crystal & space group & case & measured & theory & remark & result \\
\hline
WMoS2Se2 & P-6m2 & +1% uniaxial strain along [1-100] & - & DFT-LDA & - & energy relative to the unstrained cell 1.201 meV/atom; uniaxial stress, positive in tension 2.089 GPa \\
In3Ga3NAs5 & Pm & - & - & PET-OMat-S (machine-learned potential) & - & volume 24.1 Å³ per atom \\
TaSe4 & P4/mcc & - & - & PET-OMat-S (machine-learned potential) & - & bulk modulus 48 GPa \\
monoclinic HfCoNi₂Si₄ & Pm & -2% uniaxial deformation along [100] & - & GGA-PBEsol & - & lattice constant a 5.146 Å; lattice constant b 3.672 Å; lattice constant c 5.542 Å; density 7.573 g/cm³; mean distance to the nearest neighbour 2.318 Å; shortest distance from Co to its first shell of neighbours 2.197 Å \\
hcp silver & - & relaxed from hcp & volume 17.81 Å³/atom (diffraction) & GGA-PBEsol & - & volume 16.7 Å³ per atom \\
tetragonal La₃Ti₂N₃O₄ & I-4m2 & biaxial ε∥ = -4.5%, (001) plane & - & PBE0 & - & calculated smallest direct gap 3.062 eV \\
monoclinic Hf₂SSeTe₂ & Cm & biaxial ε∥ = -1%, (100) plane & - & PBE+D3(BJ) & - & lattice constant a 26.41 Å; lattice constant b 3.724 Å; lattice constant c 6.459 Å; density 7.753 g/cm³; mean distance to the nearest neighbour 2.663 Å; shortest distance from Hf to its first shell of neighbours 2.515 Å \\
AlB2-type yttrium diboride & P6/mmm & - & band gap 0 eV (metallic, no gap) & DFT-LDA & - & calculated band gap 0.00 eV \\
Mo4SSe7 & P3m1 & - & - & PBE+D3(BJ) & - & calculated smallest direct gap 1.010 eV \\
Cs5RbCl6 & P2/m & - & - & PET-MAD-S 1.6 (machine-learned potential) & - & energy of formation -2.25 eV per atom \\
orthorhombic Cu₂Co₃Pt & Cmmm & - & - & GGA-PBEsol & - & density 11.82 g/cm³; mean distance to the nearest neighbour 2.430 Å; lattice constant a 4.210 Å; lattice constant b 12.56 Å; lattice constant c 2.651 Å; mean distance from the Cu site to its 14 nearest neighbours 2.638 Å \\
L12 TiPt₃ & - & biaxial ε∥ = +1%, (110) plane & - & WC & - & calculated band gap 0.00 eV \\
WSSe & P-6m2 & +1.5% biaxial strain in the (0001) plane & WSSe (alloy, P63/mmc): optical gap 1.77 eV (1 layer, micro-photoluminescence peak) & PBE0@PBE & - & calculated smallest direct gap 2.420 eV \\
tetragonal K₂TaNbO₆ & P4/mmm & - & KTa0.5Nb0.5O3 (alloy): band gap 3.6 eV & PBEsol0 & - & calculated band gap 3.58 eV \\
V2O3 & Pnma & - & - & TPSS & - & net moment 0.66 μB per atom \\
RhCo & R-3m & - & - & PET-OMat-S (machine-learned potential) & not the ground state & energy relative to the Cmmm structure -154.0 meV/atom \\